Crystal	Space group	System	experiment	Functional	Remark	Result
ZrP2O6F2	#164	+1% isotropic strain within the (0001) plane	-	TASK	-	theoretical smallest direct gap 5.566 eV
Cd2ZnSeTe2	I-4m2	-	-	B1WC	doubtful: the k-mesh, or the interpolation on it, may be too coarse	theoretical smallest direct gap 1.405 eV
stannite-type Cu2HgSiTe4	-	-0.8% [100] uniaxial strain	-	PBE0+SOC	-	theoretical smallest direct gap 1.275 eV; energy relative to the unstrained cell 0.238 meV/atom; uniaxial stress, positive in tension -0.338 GPa
Na2CdCl4	#65	with the lattice vectors of Na2CdBr4	-	r²SCAN	-	theoretical smallest direct gap 4.475 eV
Rb2LiScF6	Fm-3m	on the lattice of Rb2LiGaF6	-	GGA-PBEsol	-	theoretical smallest direct gap 7.005 eV
In3Ga2N5	R3m	-	-	HISS	-	theoretical smallest direct gap 1.744 eV
Mg2SO	#65	shear strain of +3.6% between the [010] and [100] directions	-	OFR2	-	theoretical smallest direct gap 2.389 eV
In4AlP5	#160	-	Al0.2In0.8P (P63mc): band gap 1.8 eV (nanostructure, 300 K, broad cathodoluminescence peak assigned to the shell)	HISS	-	theoretical smallest direct gap 2.260 eV; hole mass (harmonic mean over directions) 0.252 m_e